DFT results

| compound | symmetry | case | functional | result | measured |
|---|---|---|---|---|---|
| Hf4IrPt3Si4 | Pm | no spin | DFT (r2SCAN) | mean atomic volume 15.9 Å³/atom | - |
| orthorhombic LiB$_3$O$_5$ (lithium triborate) | Pna2$_1$, orthorhombic | - | DFT (r2SCAN) | magnetic moment 0.00 μB/atom | - |
| orthorhombic Y$_4$Ir | Pbcm, orthorhombic | - | DFT (r2SCAN) | Ir Bader charge -3.17 e | - |
| AgB5S8 | Imm2 | - | DFT (r2SCAN) | magnetic moment 0.00 μB/atom | - |
| trigonal RaSr$_2$I$_6$ | P$\bar{3}$1m, trigonal | - | r2SCAN+rVV10 | E$_{form}$ -1.92 eV per atom | - |
| YMgScSe4 | Imma | - | DD-r2SCANH with spin-orbit coupling | computed electronic band gap 2.45 eV | - |
| triclinic Mg(HF)$_2$(BF$_4$)$_2$ | P$\bar{1}$, triclinic | - | r2SCAN+rVV10 | mass density 2.50 g/cm³; E$_{compound}$ − E$_{competing}$ phases 10 meV/atom; cohesive energy E$_c$ 4.73 eV per atom | - |
| monoclinic KAg$_2$F$_7$ | C2, monoclinic | - | BEEF-vdW | magnetic moment 0.00 μB/atom | - |
| monoclinic TcRhGeAs | P2$_1$/m, monoclinic | - | DFT (r2SCAN) | computed electronic band gap 0.00 eV | - |
| monoclinic Ca$_2$(CN$_2$)I$_2$ | C2/m, monoclinic | - | r2SCAN+rVV10 | E$_{form}$ -1.39 eV per atom | - |
| monoclinic Na$_3$Ag$_2$Cu(CN)$_6$ | C2/m, monoclinic | - | DFT (r2SCAN) | E$_{form}$ -0.03 eV per atom | - |
| monoclinic NbI$_2$Br$_2$ | Cm, monoclinic | - | r2SCAN+rVV10 | E$_{form}$ -0.81 eV per atom | - |
| Sn3WO6 | R3m | - | DFT (r2SCAN) | mean atomic volume 18.2 Å³/atom | - |
| orthorhombic Mg$_5$Ni$_3$Zn$_2$ | Cmcm, orthorhombic | - | DFT (r2SCAN) | E$_{form}$ -0.16 eV per atom | - |
| orthorhombic PbLaO$_2$Cl | Cmcm, orthorhombic | - | G0W0@r2SCAN (with r2SCAN's spin-orbit coupling added) | computed min. direct gap (G0W0, incl. SOC) 5.14 eV; smallest vertical gap minus band gap by single-shot GW including spin-orbit effects 0.67 eV | - |
| cubic CaNiSb | F$\bar{4}$3m, cubic | - | DFT (r2SCAN) | computed electronic band gap 0.00 eV | - |
| pyrite copper ditelluride | - | - | DFT (r2SCAN) | mean atomic volume 24.4 Å³/atom | - |
| LiAgGa2Te4 | I-4 | - | DFT (r2SCAN) | magnetic moment 0.00 μB/atom | - |
| orthorhombic La$_4$B$_7$C$_9$ | Imm2, orthorhombic | - | DFT (PBE) | magnetic moment 0.00 μB/atom | - |
| triclinic Pd$_2$BrCl$_3$ | P1, triclinic | - | r2SCAN+rVV10 | mean atomic volume 23.9 Å³/atom | - |
| monoclinic Lu$_4$Cu$_3$AuO$_{12}$ | Pm, monoclinic | - | DFT (r2SCAN) | mean atomic volume 11.9 Å³/atom | - |
| EuGaSn | P63/mmc | - | hybrid DFT (HSE06) | computed electronic band gap 0.00 eV | - |
| orthorhombic Mg$_2$RuH$_4$ | Cmcm, orthorhombic | - | DFT (r2SCAN) | magnetic moment 0.00 μB/atom | - |
| UO2(OH)2 | P21/c | - | r2SCAN+rVV10 | mean atomic volume 12.5 Å³/atom | UO2(OH)2 (Pbca): volume 12.59 Å³/atom (diffraction) |